DFT results

[DFT-r2SCAN] Hf3NZn [Cmcm, orthorhombic], neutral Hf vacancy (14-fold site), 30-atom cell, μi = μi(pure element): formation energy E_f = 3.6 eV
[DFT-PBEsol] Cu2O5S2Sc2Sr3 [I4/mmm, tetragonal]: lattice parameter a = 4.051 angstrom, unit-cell edge length c = 25.62 angstrom [lab value: a = 4.076, c = 25.985 Å (diffraction)]
[DFT (LDA)] (111) face-centered cubic indium metal surface, 10.7 Å thick film: surface energy σ = 0.4 J m⁻² [lab value: In (I4/mmm): mean surface energy = 0.63 J/m² (generally measured just below melting point)]
[DFT-PBEsol] (0001) corundum-type diindium trioxide surface, 9.8 Å thick film: calculated lowest direct bandgap = 1.295 eV [lab value: bulk In2O3 (Ia-3): band gap = 2.7 eV]
[PET-OMAD-S (machine-learned potential)] AuGaPAs [R3m], (11-20) surface, 5.8 Å film: surface energy σ = 0.5 J m⁻²
[PET-OMAD-S (machine-learned potential)] ordered Sc0.75Al0.25N [Pm-3m, cubic]: Voigt–Reuss–Hill shear modulus = 167.2 GPa, polycrystalline Young's modulus (Hill) = 398.2 GPa, enthalpy of mixing ΔH_mix from the Fm-3m end members ScN and AlN = 126.3 meV per atom, ν (Hill average) = 0.190, polycrystalline P-wave velocity = 10.10 km s⁻¹, polycrystalline transverse sound velocity = 6.247 km s⁻¹
[DFT-PBE] C3GeSi3Sn [P3m1, trigonal] (remark: without LO-TO splitting): highest Γ-point phonon frequency = 784 cm^-1
[DFT-HSE06] (11-20) AsBeK4P surface [R3m, rhombohedral], 5.7 Å thick film: calculated VBM–CBM gap = 0.9 eV
[RPBE] ordered Ge0.2Si0.8 [R3m, rhombohedral], neutral Si vacancy (site 4 of 8), Ge-rich limit, 40-atom supercell (remark: doubtful: it includes the strain energy of another functional's geometry): formation energy E_f = 3.0 eV
[DFT-r2SCAN] BaZnAsF [P4/nmm]: lattice parameter a = 4.232 angstrom, unit-cell edge length c = 9.560 angstrom [lab value: a = 4.238, c = 9.528 Å (tetragonal ZrCuSiAs-type, 300 K, powder XRD)]
[MACE-MPA-0 (machine-learned potential)] YScN2 [C2/m]: mean atomic volume = 13 Å^3/atom
[DFT-r2SCAN] tetragonal trilead tetraoxide: mean atomic volume = 19 Å^3/atom [lab value: volume = 18.20 Å³/atom (293 K, diffraction)]